Crystal  Symmetry  System  measured  Method  Remark  Result
trigonal BiMgTlBr$_{6}$  P312, No. 149  -  -  LDA  -  formation energy -1.26 eV per atom
monoclinic Ag$_{4}$ScY  C2/m, No. 12  biaxial ε$_{∥}$ = +1.5%, (010) plane  -  optB86b-vdW  -  calculated band gap 0.00 eV
hexagonal GaPd$_{2}$La  P6$_{3}$/mmc, No. 194  -  -  r²SCAN  -  density of states within about 0.2 eV of the Fermi level 0.502 states/eV per atom
Al4As2PSb  I-4  -  -  HSE06  -  density 3.590 g/cm³; mean distance to the nearest neighbour 2.449 Å; lattice constant a 5.751 Å; lattice constant c 11.48 Å; mean distance from the Al site to its 4 nearest neighbours 2.491 Å
trigonal GaB$_{2}$P$_{2}$Sb  P3m1, No. 156  -  -  revTPSS  -  volume 16.6 Å³ per atom
trigonal Al$_{2}$Ga$_{4}$As$_{5}$Sb  P3m1, No. 156  -  -  PBEsol  -  bulk modulus 64 GPa
monoclinic ScPS$_{2}$Se$_{2}$  C2, No. 5  -  -  r2SCAN+D3(BJ)  -  mean electron effective mass 0.97 electron masses
half-Heusler CuMgSb  F$\bar{4}$3m, No. 216  -  -  LDA (VWN)  -  density of states within about 0.2 eV of the Fermi level 0.151 states/eV per atom
Ga4AlAs3Sb2  R3m  +2.4% biaxial strain in the (10-10) plane  -  HSE06  -  volume 26.2 Å³ per atom
α-ZrSi  -  -  a = 6.968, b = 3.778, c = 5.291 Å (diffraction, on the paper's own axes), density = 5.56 g/cm³ (B27 orthorhombic)  r²SCAN  -  lattice constant a 7.006 Å; lattice constant b 3.794 Å; lattice constant c 5.316 Å; density 5.608 g/cm³; mean distance to the nearest neighbour 2.601 Å; mean distance from Si to its 9 nearest neighbours 2.717 Å
orthorhombic CoGe$_{2}$  Pnnm, No. 58  -  -  PBEsol  -  density of states within about 0.2 eV of the Fermi level 0.522 states/eV per atom
ZrPtIn  P-62m  -  -  r²SCAN  -  formation energy -0.92 eV per atom
Ti2GaO  R3m  -  -  PBEsol  -  density of states within about 0.2 eV of the Fermi level 0.642 states/eV per atom; mean Fermi velocity 2.147 10⁵ m/s
Mg2Pd2Al  Immm  +1.5% uniaxial strain along [001], other dimensions held  -  HSE06  without LO-TO splitting  highest zone-center phonon frequency 369 cm⁻¹
cubic La$_{4}$As  Pm$\bar{3}$m, No. 221  -  -  LDA  -  volume 37.0 Å³ per atom
tetragonal GaMgPt$_{2}$  P4/mmm, No. 123  -  -  HSE06  -  bulk modulus 156 GPa